DFT results

simple cubic antimony; WC (remark: doubtful); electronic DOS in a window of about ±0.4 eV centered on the Fermi energy: 0.555 states/eV per atom
TlAlPAs (space group P3m1, no. 156); DFT-PBEsol; calculated minimum direct band gap: 0.185 eV
strontium tin hafnium oxide (SrSnHf2O6) (space group Pmm2, no. 25); WC; average electron effective mass: 0.70 m_e
magnesium zinc oxide (MgZn2O3) (space group P-3m1, no. 164); DFT-PBEsol; static dielectric constant κ: 19
NaBiSSe (space group I41md), -0.5% biaxial strain in the (110) plane; HSE06@PBE (remark: doubtful: the k-points may have missed a band edge, or a crossing of bands); calculated band gap Eg: 1.0 eV
ordered ZnSe0.75Te0.25 (space group P3m1, no. 156); DFT (LDA); volume: 23 A^3/atom
K3TeF (space group Pm-3m, no. 221), -1.2% biaxial strain in the (001) plane; PBE+D3(BJ); direction-averaged hole mass mh (harmonic mean): 0.659 m_e; energy relative to the unstrained structure: 1.449 meV per atom; mean in-plane normal stress in the tension-positive convention: -0.696 GPa
ZrMoCSn (space group Pmm2, no. 25); DFT-PBE; E_f: 0.7 eV/atom
hafnium niobium oxide (HfNbO4) (space group P-4m2, no. 115); PW91 (remark: doubtful: it includes the strain energy of another functional's geometry); E_f: -2.9 eV/atom
BN (boron nitride) (space group P-6m2, no. 187), +1.5% biaxial strain in the (0001) plane; GFN1-xTB (tight binding) (remark: without LO-TO splitting); highest-frequency Γ mode without LO–TO splitting: 1168 cm⁻¹ [experiment: unstrained BN (hexagonal, AA' stacking, P63/mmc): highest zone-centre phonon 1366 cm⁻¹ (Raman spectroscopy)]
TiPt2S2Se4, isolated sheet, +2% uniaxial strain along a shortest lattice vector, other dimensions held; DFT (LDA) (remark: doubtful: the k-points may have missed a band edge, or a crossing of bands); average electron effective mass: 1.07 m_e
PbSeO3 (lead selenite), isolated sheet; DFT-PBEsol; cell length a: 5.887 Å; cell length b: 6.739 Å; mean distance to the closest neighbouring atom: 1.830 Å; separation of the outermost nuclei along the surface normal: 2.609 Å; minimum first-shell distance around Pb: 2.310 Å; first-shell Pb bond distance (max.): 2.615 Å